compound; symmetry; case; method; remark; result; lab value
LiMgAuSn intermetallic; F-43m; -; WC; -; "mean density of states in a window of roughly ±0.2 eV centred on EF 0.184 states/eV per atom; ⟨vF⟩ 7.909 10⁵ m/s"; -
Hf2N2O; Cc; -; GGA-PBEsol; -; computed band gap Eg 2.3 eV; -
ScInO3 (scandium indium oxide); R3c; biaxially strained by -1% in the (0001) plane; GGA-PBEsol; -; "a-axis lattice constant 5.347 Å; unit cell dimension c 14.56 Å; volumetric mass density 5.742 g/cm3; average nearest-neighbor distance ⟨dNN⟩ 2.059 Å; minimum first-shell coordination distance d_min of O 2.044 Å; longest O–X distance (X = first-shell neighbor) 2.263 Å"; -
GeMgN2; P3m1; biaxially strained by +1% in the (0001) plane; GGA-PBEsol; doubtful: the gap is so narrow that the bands may be crossed or inverted; computed lowest direct band-gap energy E_dir 0.094 eV; GeMgN2 (Pna21): band gap 4.28 eV (film, optical transmittance)